First-principles data

hexagonal BaPt10Sr (P6/mmm); AM05; average DOS within approximately ±0.4 eV of the Fermi level 0.755 states/eV per atom
gamma′-Co4N, spins ferromagnetic; DFT-PBEsol; average DOS within approximately ±0.4 eV of the Fermi level 1.172 states/eV per atom; near-EF spin polarization -73.95 %; highest spin moment of any atom 1.829 μB; vs experimental value: Co4N (Pm-3m): ordered moment 1.75 μB (film, for Co, 17 K, polarised neutron reflectivity at 0.5 T)
cubic MoSTe (F-43m); DFT (r2SCAN); average DOS within approximately ±0.4 eV of the Fermi level 0.672 states/eV per atom
Co3Ru2Si10 (I4/mmm); DFT-PBEsol; average DOS within approximately ±0.4 eV of the Fermi level 0.420 states/eV per atom